Simulation summary

With LDA, we obtain for Nb<sub>4</sub>N<sub>5</sub> (I4/m) (remark: doubtful: it includes the strain energy of another functional's geometry) a ΔE<sub>f</sub> of -1.68 eV atom⁻¹. Calculations on IrHfSi<sub>2</sub> (Pmn2<sub>1</sub>) with PET-MAD-S 1.6 (machine-learned potential) yield a bulk modulus B of 171 GPa. Calculations on SnSb<sub>2</sub>Te<sub>4</sub> (I-4m2) with PET-OMAD-S (machine-learned potential) yield a volume per atom of 32.2 Å3/atom. Experiment gives SnSb2Te4 (R-3m) a volume of 31.94 Å³/atom (diffraction). Calculations on InGaAs2 (Pm) with PBE+D3(BJ) yield a volume per atom of 25.9 Å3/atom.